First-principles data

InGa2P3 [P3m1, No. 156] / PBEsol / volume 21.8 Å³ per atom
Ga5Al2NAs6 [Cm] / GFN1-xTB (tight binding) (remark: doubtful) / volume 21.7 Å³ per atom
Mg6CoNi2 [P2, No. 3], +2% (001) biaxial strain / EAM (force field) (remark: doubtful: it relaxed to a cell whose proportions differ from the given one's by over 8%) / volume 19.5 Å³ per atom
TaHf2NbSi4 [Pmmm] / vdW-DF-cx / volume 16.5 Å³ per atom
TiMoCN [Cm, No. 8], -3.6% (001) biaxial strain / LDA / volume 9.9 Å³ per atom
InAlSb2 [P3m1] / PBE / volume 33.2 Å³ per atom
8H-SiC [P63mc], -0.75% uniaxial strain along [11-20] / GFN1-xTB (tight binding) / volume 11.2 Å³ per atom; vs experiment: unstrained SiC (8-layer polytype, P63mc): volume 10.34 Å³/atom (diffraction)
CdHgZnSe3 [Imm2] / PBEsol / volume 26.3 Å³ per atom
Ge2Si9C [P3m1, No. 156] / GFN1-xTB (tight binding) / volume 20.8 Å³ per atom
ordered Sn0.5Si0.5Pb2 [P3m1, No. 156], under an applied pressure of 3 GPa / optB88-vdW / volume 35.8 Å³ per atom
PtLi4 [Im-3m, No. 229] / PET-OMat-S (machine-learned potential) / volume 19.6 Å³ per atom
YGe2TaO6 [Fm-3m, No. 225] / LDA / volume 13.7 Å³ per atom
LuV4Si2 [P4_2/mnm, No. 136] / PBE / volume 15.6 Å³ per atom
wurtzite copper monoiodide, +2% uniaxial strain parallel to [0001] / MS2 / volume 27.1 Å³ per atom; vs experiment: unstrained CuI (P63mc): volume 28.51 Å³/atom (diffraction)
Fe2BSb [P2_1, No. 4], +2.25% (001) biaxial strain / MACE-MPA-0 (machine-learned potential) / volume 14.2 Å³ per atom
CsAu3AsCl [P3m1, No. 156] / PET-MAD-S 1.6+D3(BJ) (machine-learned potential) (remark: doubtful: it relaxed to a cell whose proportions differ from the given one's by over 8%) / volume 28.6 Å³ per atom
Ca3YCrO6 [R-3c] / PBE+U / volume 13.0 Å³ per atom
Si4Ge3C [P-43m, No. 215], +1.5% (001) biaxial strain / r2SCAN / volume 18.4 Å³ per atom
SrCaNi4As4 [C2/m, No. 12], +2% uniaxial strain parallel to [100] / SevenNet-0 (machine-learned potential) / volume 17.4 Å³ per atom
AlB6N4As3 [Cm, No. 8] / AM05 / volume 9.4 Å³ per atom
Mg4NSbBr2 [I-4m2, No. 119] / PBEsol / volume 20.8 Å³ per atom
hexagonal diplatinum silicide, -4.5% (0001) biaxial strain / MACE-MPA-0 (machine-learned potential) / volume 14.7 Å³ per atom; vs experiment: unstrained Pt2Si (I4/mmm): volume 15.49 Å³/atom (diffraction)
BaSrF2Cl2 [Imma, No. 74] / r2SCAN / volume 21.7 Å³ per atom
Nb2MnFe [P4/mmm] / PBE / volume 14.4 Å³ per atom